DFT results

MgIn2As2 in P63/mmc; HSE12s; average DOS within approximately ±0.2 eV of the Fermi level 0.046 states/eV per atom
NaAlI4 (sodium aluminum iodide) in I-4, No. 82; PET-OMAD-S (machine-learned potential) (remark: doubtful: it relaxed to a cell whose proportions differ from the given one's by over 8%); V/N 45 A^3/atom [experimental value: NaAlI4 (Pnma): volume 41.29 Å³/atom (diffraction)]